Simulation summary

Ca₂WMoO₈ in I4̄, #82; AFQMC on the volume (with the RPA's size correction); AFQMC atomic volume: 12.93 A^3/atom; volume correction ΔV/V from AFQMC: -0.3 %
MnFeB₂ in Amm2, #38; r2SCAN; largest site-resolved magnetic moment: 2.47 μ_B; saturation magnetisation μ_0M_s: 1.55 T; magnitude of the spin polarization at the Fermi level: 19 %; energy of the lowest non-ferromagnetic order relative to the ferromagnetic state: 43 meV per magnetic atom [observed: MnFeB2 (alloy, Pnma): saturation moment per atom = 0.6816 μB (magnetometry)]
SiAs₄Te₇ in P3̄m1, #164; HSE06; theoretical minimum direct band gap: 0.26 eV; theoretical band gap with SOC: 0.00 eV
NaInO₂ in R3̄m, #166; r²SCAN+rVV10; net magnetic moment μ: 0.00 Bohr magnetons per atom
CuNbO₃F in P1̄, #2; HSE06; theoretical minimum direct band gap: 3.73 eV
stannite Ag₂CdGeSe₄; r²SCAN+rVV10; net magnetic moment μ: 0.00 Bohr magnetons per atom
antiperovskite Ni₃InN; r2SCAN; heat of formation: -0.14 eV/atom
PdNb3S6 in P6322; r2SCAN (remark: the magnetic order is undecided); net magnetic moment μ: 0.00 Bohr magnetons per atom